With DFT (PBEsol), we obtain for Ba$_{2}$PtSe (P4/mmm) (remark: doubtful) a mean electronic dielectric constant ε$_{∞}$ of 8.345, an average lattice thermal conductivity at 300 K of 3.382 W/mK, a phonon thermal conductivity perpendicular to the c-axis at 300 K of 3.550 W/mK, a κ$_{L}$ along the c axis at 300 K of 3.045 W/mK, an isotropic average of the lattice thermal conductivity tensor at 300 K in the absence of isotopic disorder of 3.420 W/mK and a direction-averaged n(0) of 2.889.
Calculations on BeZnSe$_{2}$ (Pmc2$_{1}$) with r²SCAN+D3(BJ)-ATM yield a mean electronic dielectric constant ε$_{∞}$ of 5.944 and a direction-averaged n(0) of 2.438.
With DFT (PBEsol), we obtain for Zn$_{3}$Se$_{2}$Te (Imm2) (remark: doubtful) a mean electronic dielectric constant ε$_{∞}$ of 8.089, an average lattice thermal conductivity at 300 K of 11.62 W/mK, an isotropic average of the lattice thermal conductivity tensor at 300 K in the absence of isotopic disorder of 12.10 W/mK and a direction-averaged n(0) of 2.844.
Calculations on K3Cu3P2 (R-3m) with GAM yield a mean electronic dielectric constant ε$_{∞}$ of 6.314 and a direction-averaged n(0) of 2.513.
Experiment gives unstrained Sr2TiO4 (I4/mmm) an electronic permittivity of 4.5 (powder, infrared reflectivity fit). With DFT-LDA, we obtain for layered perovskite Sr$_{2}$TiO$_{4}$ (applied [110]–[001] shear of +3.6%) a mean electronic dielectric constant ε$_{∞}$ of 5.039 and a direction-averaged n(0) of 2.245.
With AM05, we obtain for CsCdCl$_{2}$Br (P4/mmm) (remark: doubtful) a mean electronic dielectric constant ε$_{∞}$ of 3.739, a direction-averaged n(0) of 1.934 and a birefringence (n$_{e}$ − n$_{o}$) of 0.064.
With r2SCAN meta-GGA, we obtain for MgZn$_{7}$S$_{4}$O$_{4}$ (Cm) a mean electronic dielectric constant ε$_{∞}$ of 4.882 and a direction-averaged n(0) of 2.209.
With DFT (PBEsol), we obtain for AgInGa$_{4}$S$_{4}$Se$_{4}$ (P$\bar{4}$2m) (remark: doubtful) a mean electronic dielectric constant ε$_{∞}$ of 7.947 and a direction-averaged n(0) of 2.819.
With AK13, we obtain for Li2LuO6Cl (R-3) (at 8 GPa) a mean electronic dielectric constant ε$_{∞}$ of 3.623, a direction-averaged n(0) of 1.903 and a birefringence (n$_{e}$ − n$_{o}$) of 0.062.
Calculations on MgCd$_{3}$S$_{2}$Te$_{2}$ (Fmm2) with DFT (PBEsol) (remark: doubtful) yield a mean electronic dielectric constant ε$_{∞}$ of 6.987 and a direction-averaged n(0) of 2.643.
Calculations on K$_{2}$Bi$_{2}$O$_{5}$ (P1) with EV93 yield a mean electronic dielectric constant ε$_{∞}$ of 3.628 and a direction-averaged n(0) of 1.905.
With r2SCAN meta-GGA, we obtain for CsNaMg$_{2}$As$_{2}$ (P4mm) (remark: doubtful) a mean electronic dielectric constant ε$_{∞}$ of 6.200 and a direction-averaged n(0) of 2.490.
With DFT (PBEsol), we obtain for In$_{2}$ZrCl$_{6}$ (P$\bar{3}$m1) a mean electronic dielectric constant ε$_{∞}$ of 4.283 and a direction-averaged n(0) of 2.070.
With r2SCAN meta-GGA, we obtain for K$_{2}$HgCl$_{4}$ (C2/m) a mean electronic dielectric constant ε$_{∞}$ of 2.874 and a direction-averaged n(0) of 1.695.
With DFT (PBEsol), we obtain for Sr$_{2}$Bi$_{2}$O$_{7}$ (Imma) (remark: doubtful) a mean electronic dielectric constant ε$_{∞}$ of 5.753 and a direction-averaged n(0) of 2.398.
Calculations on RbCd$_{2}$BO$_{3}$BrCl (R3) with DFT (PBEsol) yield a mean electronic dielectric constant ε$_{∞}$ of 2.649, a direction-averaged n(0) of 1.627 and a birefringence (n$_{e}$ − n$_{o}$) of 0.013.
Calculations on Mg$_{2}$S$_{3}$O (P2$_{1}$) with r²SCAN+D4 yield a mean electronic dielectric constant ε$_{∞}$ of 5.113 and a direction-averaged n(0) of 2.261.
With r2SCAN meta-GGA, we obtain for Ba$_{3}$SrCl$_{4}$Br$_{4}$ (I4mm) a mean electronic dielectric constant ε$_{∞}$ of 2.938, a direction-averaged n(0) of 1.714 and a birefringence (n$_{e}$ − n$_{o}$) of -0.007.
With AM05, we obtain for Cs$_{6}$OPo$_{2}$ (P$\bar{3}$m1) a mean electronic dielectric constant ε$_{∞}$ of 4.812 and a direction-averaged n(0) of 2.194.
With r²SCAN+D3(BJ)-ATM, we obtain for Rb2SeCl4IBr (I4mm) (+1.2% biaxial strain in the (110) plane) a mean electronic dielectric constant ε$_{∞}$ of 3.757 and a direction-averaged n(0) of 1.938.
Calculations on LuTiNO2 (I212121) with r²SCAN+D3(BJ)-ATM yield a mean electronic dielectric constant ε$_{∞}$ of 7.132 and a direction-averaged n(0) of 2.671.
With r2SCAN meta-GGA, we obtain for Y3SeS2F3 (R32) a mean electronic dielectric constant ε$_{∞}$ of 5.478, a direction-averaged n(0) of 2.341 and a birefringence (n$_{e}$ − n$_{o}$) of 0.038.
Calculations on KBaBi (F$\bar{4}$3m) with r2SCAN meta-GGA yield a mean electronic dielectric constant ε$_{∞}$ of 6.058, a direction-averaged n(0) of 2.461 and a birefringence (n$_{e}$ − n$_{o}$) of 0.000.
Calculations on Fr$_{6}$O$_{2}$IBr (P$\bar{6}$m2) with DFT (PBEsol) yield a mean electronic dielectric constant ε$_{∞}$ of 3.934 and a direction-averaged n(0) of 1.984.
Calculations on NaLa2TaO6 (R3) with r²SCAN+D3(BJ)-ATM yield a mean electronic dielectric constant ε$_{∞}$ of 4.157, a direction-averaged n(0) of 2.039 and a birefringence (n$_{e}$ − n$_{o}$) of -0.063.
With DFT (PBEsol), we obtain for Mg2C (Fm-3m) (+1.5% biaxial strain in the (001) plane) (remark: doubtful) a mean electronic dielectric constant ε$_{∞}$ of 9.177 and a direction-averaged n(0) of 3.029.
Experiment gives Zn2SiO4 (rhombohedral, R-3) a size of the birefringence of 0.02. Experiment gives Zn2SiO4 (willemite, R-3) a refractive index of 1.69 (at 589 nm, single value listed). With r2SCAN meta-GGA, we obtain for spinel Zn$_{2}$SiO$_{4}$ a mean electronic dielectric constant ε$_{∞}$ of 3.651, a direction-averaged n(0) of 1.911 and a birefringence (n$_{e}$ − n$_{o}$) of 0.000.
With r²SCAN+D3(BJ), we obtain for K$_{2}$SnTeO$_{6}$ (R3) a mean electronic dielectric constant ε$_{∞}$ of 3.010, a direction-averaged n(0) of 1.735 and a birefringence (n$_{e}$ − n$_{o}$) of -0.162.
With r2SCAN meta-GGA, we obtain for BaSr$_{2}$La$_{3}$N$_{3}$O$_{3}$ (Cm) a mean electronic dielectric constant ε$_{∞}$ of 5.569 and a direction-averaged n(0) of 2.360.
With r2SCAN meta-GGA, we obtain for K$_{6}$Au$_{2}$SeS$_{3}$ (R3) a mean electronic dielectric constant ε$_{∞}$ of 3.379, a direction-averaged n(0) of 1.838 and a birefringence (n$_{e}$ − n$_{o}$) of 0.329.
With DFT (PBEsol), we obtain for MgSnO$_{3}$ (Imma) a mean electronic dielectric constant ε$_{∞}$ of 4.247 and a direction-averaged n(0) of 2.061.
With DFT (PBEsol), we obtain for Mg$_{2}$TaN$_{3}$ (Cmc2$_{1}$) a mean electronic dielectric constant ε$_{∞}$ of 5.328 and a direction-averaged n(0) of 2.308.